DFT results

## higher manganese silicide Mn15Si26
revPBE results
atomic volume: 12.1 Å^3/atom
experiment: volume 12.18 Å³/atom (diffraction)

## body-centered cubic K
PBEsol, at 300 K with vibrations, on the crystal relaxed again in that results
atomic volume: 75.2 Å^3/atom
experiment: volume 75.62 Å³/atom (diffraction)